Crystal & Symmetry & System & Method & Result & experimental value \\
\hline
defect chalcopyrite ZnGa2Se4 & I-4 & on the r2SCAN structure & CAM-B3LYP & calculated bandgap 5.0 eV & band gap 2.47 eV (powder, 295 K, diffuse reflectance) \\
monoclinic copper germanium sulfide & Cc & - & DFT (LDA) & heat of formation -0.4 eV/atom & formation enthalpy -213.7 kJ/mol, or -0.3691 eV/atom (298 K, EMF) \\